DFT results

Calculations on Br2 Cd1 Cl1 Rb1 (P2_1/m) (+1.5% biaxial strain in (001), no Poisson relaxation) with GGA-PBEsol yield an E_strain of 1.544 meV atom⁻¹ and an average in-plane stress (tensile positive) of 0.497 GPa. Calculations on Bi1 Cu1 Li2 (F-43m) with r2SCAN meta-GGA yield a heat of formation of -0.35 eV per atom. Calculations on Al1 As1 N1 P1 (P222_1) with HSE06 hybrid DFT (remark: doubtful: it includes the strain energy of another functional's geometry) yield a heat of formation of -0.03 eV per atom. When NiMn (Pm-3m) is measured, the volume is 13.23 Å³/atom (diffraction). With r2SCAN meta-GGA, we obtain for B2 NiMn (Pm-3m) a V/N of 12.4 A^3/atom. With r2SCAN meta-GGA, we obtain for Mg3 S4 Se2 Zn3 (P3m1) (remark: doubtful) a κph ∥ c at 300 K of 6.085 W/m-K. With PBEsol on HSE06 bands+SOC, we obtain for O4 Si1 Sn1 (Cmmm) (-1.5% (001) biaxial strain) an isotropic average of the electron mobility at T = 300 K of 301.7 cm² V⁻¹ s⁻¹, an electron mobility μn (avg. in strained plane, T = 300 K) of 271.8 cm² V⁻¹ s⁻¹ and an out-of-plane component of the electron mobility μn under in-plane strain (300 K) of 361.4 cm² V⁻¹ s⁻¹. With r2SCAN meta-GGA, we obtain for Mo2 Ti1 (P4/nmm) a density of 8.319 g/cc, a mean distance to the closest neighbouring atom of 2.700 angstrom, an a of 3.148 angstrom, a lattice constant c of 9.660 angstrom and a ⟨d⟩ from the Ti site to its 14 NNs of 2.968 angstrom. Calculations on AlGa2NAs2 (Imm2) (+2.25% uniaxial strain along [100], other dimensions held) with GAM yield an E_strain of 4.541 meV atom⁻¹ and a uniaxial stress (tension positive) of 3.377 GPa. With DFT-LDA, we obtain for AgAlO2 (P63/mmc) (+3% uniaxial strain along [0001], other dimensions held) an E_strain of 15.29 meV atom⁻¹ and a uniaxial stress (tension positive) of 14.57 GPa. Calculations on Cd2 Pb4 S3 Se3 (C2/m) (+1.5% [010] uniaxial strain) with HSE06 hybrid DFT (remark: without LO-TO splitting) yield a highest phonon wavenumber at q = 0 (without LO–TO splitting) of 206 cm^-1. Calculations on Ti2InC (P63/mmc) (-2.25% uniaxial strain along [0001], other dimensions held) with r2SCAN meta-GGA yield a density of states within about 0.2 eV of the Fermi energy of 0.288 states/eV per atom, an E_strain of 6.658 meV atom⁻¹ and a uniaxial stress (tension positive) of -6.447 GPa. As measured, unstrained B1 N1 (zincblende, F-43m) has a band gap of 6.4 eV (300 K, indirect). With r2SCAN meta-GGA, we obtain for B1 N1 (F-43m) (uniaxial ε_[111] = -1.5%, ε⊥ = 0) a calculated Eg of 4.94 eV.